According to GW (G0W0@PBEsol), SrH₂CaO₂BrCl (space group #8) (lattice parameters set to SrH₂PbO₂BrCl values) has a calculated minimum vertical band gap of 6.692 eV.
At the HSE06 level, rhombohedral tricalcium silicate (space group #160) (uniaxial strain ∥ [0001]: +0.5%) shows a calculated minimum vertical band gap of 4.838 eV.
At the DD-RSH-CAM level, KScPo₂ (space group #194) shows a calculated minimum vertical band gap of 1.903 eV.
According to r²SCAN, Cs₂KZrOH₅ (space group #107) (uniaxial strain ∥ [100]: +1%) has a calculated minimum vertical band gap of 2.879 eV.
According to HSE06, Ag₃NbSeTe₃ (space group #160) (lattice parameters set to K₃NbSeTe₃ values) has a calculated minimum vertical band gap of 1.669 eV.
At the RS-DDH level, BeZnSe2 (space group P3m1) shows a calculated minimum vertical band gap of 3.406 eV.
At the HSE06 level, the rubidium mercury gallium fluoride RbHgGaF₆ (space group #149) shows a calculated minimum vertical band gap of 5.177 eV.
At the B3LYP level, KRbRuS2Cl4 (space group I-4m2) shows a calculated minimum vertical band gap of 1.812 eV.
According to rVV10, β-GaS (space group P63/mmc) (+1.2% shear strain between [1-100] and [0001]) has a calculated minimum vertical band gap of 1.073 eV. In the lab, unstrained GaS (hexagonal, P63/mmc) shows a smallest direct gap of 3.05 eV.
At the HSE06 level, the rubidium calcium magnesium arsenide Rb₂CaMgAs₂ (space group #115) (lattice parameters set to K₂CaMgAs₂ values) shows a calculated minimum vertical band gap of 2.152 eV.
According to DD-r2SCANH, ordered AlAs₀.₂Sb₀.₈ (space group #44) (at 2 GPa) has a calculated minimum vertical band gap of 1.592 eV.
At the LC-ωPBE level, zinc molybdate (space group #13) (uniaxial strain ∥ [001]: +3%) shows a calculated minimum vertical band gap of 9.143 eV, an energy relative to the unstrained structure of 5.784 meV per atom and a σ_uniaxial (tensile > 0) of 5.647 GPa. Experiment gives unstrained ZnMoO4 (P2/c) a band gap of 3.17 eV (powder, diffuse reflectance).
According to PBEsol, the francium cesium hydride Fr₂CsH₃ (space group #139) (lattice parameters set to Fr₂RbH₃ values) has a calculated minimum vertical band gap of 1.663 eV.
According to LDA, Na₂BeGeSe₃S (space group #1) ((001) in-plane biaxial strain of -1.5%) has a calculated minimum vertical band gap of 2.076 eV.
At the HSE06 level, Al₄SiC₄ (space group #186) (uniaxial strain ∥ [11̄00]: +2%) shows a calculated minimum vertical band gap of 2.560 eV, an energy relative to the unstrained structure of 4.607 meV per atom and a σ_uniaxial (tensile > 0) of 6.569 GPa. Experiment gives unstrained Al4SiC4 (hexagonal wurtzite-type Al4SiC4, P63mc) a smallest direct gap of 3.2 eV (phase modulated spectroscopic ellipsometry).
At the HSE06 level, ordered Cs₀.₂₅Rb₀.₂₅K₀.₅CdAs (space group #12) (uniaxial strain ∥ [001]: +1.2%) shows a calculated minimum vertical band gap of 0.457 eV.